Computed values

Compound	Space group	Case	Theory	Mean atomic volume [Å3/atom]	experimental value
fluorite-type CoSi₂	Fm3̄m	-	LDA+SOC	12.2	volume = 12.87 Å³/atom (diffraction)
ordered TiGe₀.₅Si₁.₅	P2/c	biaxially strained by +1% in the (001) plane	PET-OMat-S (machine-learned potential)	14.9	-